Q: What does DFT-PBE give for the (010) C5 Hf2 Ta3 surface (space group Immm) (9.0 Å thick film) (remark: doubtful: it includes the strain energy of another functional's geometry)?
A: The surface energy is 1.6 J m-2.

Task: estimate the DFT-PBEsol result for P1 Pd3 (space group Pnma).
Answer: D(E) averaged from about 0.4 eV below to about 0.4 eV above E_F 0.384 states/eV per atom

Task: estimate the DFT-PBE result for C4 Cd2 Ga1 In1 Sc2 (space group I-42m).
Answer: density 5.482 g/cm3, average nearest-neighbour interatomic distance 2.346 angstrom, a 5.436 angstrom, unit cell dimension c 11.22 angstrom, average nearest-neighbor distance around In (CN = 8) 2.619 angstrom and average nearest-neighbor distance around Ga (CN = 8) 2.499 angstrom

Q: What does DFT-PBE give for Cd substituting for Al (site 1 of 2) in GaAl2Sb3 (space group P3m1) (1 in 8)?
A: The ΔE_sub is 0.7 eV.

Q: What does PBE+D3 give for the (111) cuprite copper(I) oxide surface (7.3 Å thick film) (remark: doubtful: it includes the strain energy of another functional's geometry)?
A: The surface energy is 1.1 J m-2.

Q: What does DFT-PBEsol give for the point defect La_Mg (site 1 of 2) in Cd1 Mg1 O3 Zn1 (space group Cm) (doped with 25% lanthanum)?
A: The a is 12.28 angstrom, the b-axis lattice constant is 3.460 angstrom, the unit cell dimension c is 8.073 angstrom, the ⟨d⟩ from the doped site to its 4 NNs is 2.282 angstrom and the relative change in volume per atom is 5.408 %.

Q: What does r2SCAN+D3(BJ) give for the neutral point defect Sn_Ti in S3 Se1 Sn1 Ti1 (space group P3m1) (calculated in a cell of 24 atoms)?
A: The average outward breathing displacement of the defect's nearest neighbours is 0.095 angstrom and the largest atomic shift in the host crystal is 0.096 angstrom.

Q: What does GFN1-xTB (tight binding) give for B1 indium(III) nitride?
A: The volume per atom is 14 A^3/atom.
When InN (P63mc) is measured, the volume is 15.39 Å³/atom (diffraction).

Q: What does DFT-PBEsol give for the (11-20) Al2 C1 S1 surface (space group R-3m) (4.8 Å thick film)?
A: The D(E) averaged from about 0.2 eV below to about 0.2 eV above E_F is 0.254 states/eV per atom.

Task: estimate the DFT-PBE result for Fe1 Mn1 Ni6 (space group P4/mmm).
Answer: a 3.559 angstrom, unit cell dimension c 7.114 angstrom, density 8.531 g/cm3, average nearest-neighbour interatomic distance 2.500 angstrom and average nearest-neighbor distance around Ni (CN = 12) 2.516 angstrom

Q: What does DFT-PBEsol give for Mo4 Ta1 Y1 (space group F-43m)?
A: The D(E) averaged from about 0.4 eV below to about 0.4 eV above E_F is 0.619 states/eV per atom.

Q: What does DFT-PBE give for As2 Be2 Ge1 P2 Si1 (space group P1)?
A: The average nearest-neighbor distance around Si (CN = 4) is 2.352 angstrom.

Task: estimate the DFT-PBE result for the point defect Cs_K in K1 Ni1 P1 S4 (space group P4_2/mnm) (sublattice concentration 1/4).
Answer: calculated maximum bandgap in the neighbourhood of the Fermi energy 0.920 eV and calculated gap between the highest occupied and lowest unoccupied levels 0.920 eV

Task: estimate the DFT-PBEsol result for the (11-20) C2 Tl1 V1 surface (space group R3m) (7.0 Å thick film) (remark: doubtful: it includes the strain energy of another functional's geometry).
Answer: surface energy -0.2 J m-2

Task: estimate the DFT (LDA) result for the neutral point defect V_W in Nb1 Se2 Te2 W1 (space group P3m1) (24 atoms per supercell, pure elements as reference) (remark: doubtful: it includes the strain energy of another functional's geometry).
Answer: defect formation energy 3.2 eV

Task: estimate the DFT-r2SCAN result for the (100) surface of In5PAs4 (space group I-4m2) (6.4 Å film).
Answer: surface energy 0.6 J m-2

Task: estimate the DFT-PBE result for C1 O8 Si2 Sn1 (space group C2).
Answer: volume per atom 13 A^3/atom

Q: What does DFT (LDA) give for the point defect Hg_Ga (next to 1 As and 3 Sb) in As1 Ga3 P1 Sb1 (space group P3m1) (sublattice concentration 1/12)?
A: The D(E) averaged from about 0.4 eV below to about 0.4 eV above E_F is 0.099 states/eV per atom.

Q: What does DFT-PBE give for the neutral point defect V_W in Mo1 S4 W1 (space group R3m) (24 atoms per supercell, pure elements as reference) (remark: doubtful: it includes the strain energy of another functional's geometry)?
A: The defect formation energy is 6.2 eV.

Q: What does DFT-PBEsol give for the (001) Fe1 Ni1 surface (space group Pmma) (4.3 Å thick film)?
A: The surface energy is 2.4 J m-2.

Task: estimate the DFT-PBE result for delafossite copper indium oxide (space group R-3m).
Answer: volume per atom 14 A^3/atom
Experiment gives it a volume of 13.60 Å³/atom (diffraction).

Q: What does PET-OMAD-S (machine-learned potential) give for NbP (space group I41md)?
A: The volume per atom is 16 A^3/atom.

Q: What does DFT-PBE give for the (0001) magnesium metagermanate ilmenite surface (4.6 Å thick film)?
A: The E_vac − E_CBM is 1.8 eV.

Task: estimate the MACE-MPA-0 (machine-learned potential) result for the (110) zincblende indium(III) arsenide surface (space group F-43m) (12.9 Å thick film).
Answer: surface energy 0.5 J m-2
In the lab, it shows a surface energy of 0.43 J/m² (single crystal, (110) face, indentation).